At the PET-MAD-S 1.6 (machine-learned potential) level, monoclinic W$_2$NbMoGe$_2$Si$_6$ (space group No. 6) shows an average volume per atom of 14.0 A^3/atom.
At the DFT (PBE) level, monoclinic yttrium aluminum gallium nitride YAl$_4$GaN$_6$ (space group No. 5) shows an average volume per atom of 9.8 A^3/atom.
According to DFT (PBE), matlockite-type BaFI has an average volume per atom of 30.1 A^3/atom. In experiments on it, the volume is 28.74 Å³/atom (diffraction).
According to PET-OMat-S (machine-learned potential), tetragonal lithium beryllium arsenide LiBeAs (space group No. 129) has an average volume per atom of 14.5 A^3/atom. In the lab, LiBeAs (P4/nmm) shows a volume of 14.57 Å³/atom (diffraction).
At the Stillinger-Weber (force field) level, ZnTe (zinc telluride) shows an average volume per atom of 28.4 A^3/atom. When it is measured, the volume is 28.22 Å³/atom (diffraction).
At the optB88-vdW level, trigonal HfGeTi$_2$O$_8$ (space group No. 143) shows an average volume per atom of 24.7 A^3/atom.
At the PET-OMAD-S (machine-learned potential) level, In2AlP3 (space group Cc) shows an average volume per atom of 23.6 A^3/atom.
According to PET-MAD-S 1.6 (machine-learned potential), AgPd3 (space group Pm-3m) has an average volume per atom of 15.5 A^3/atom.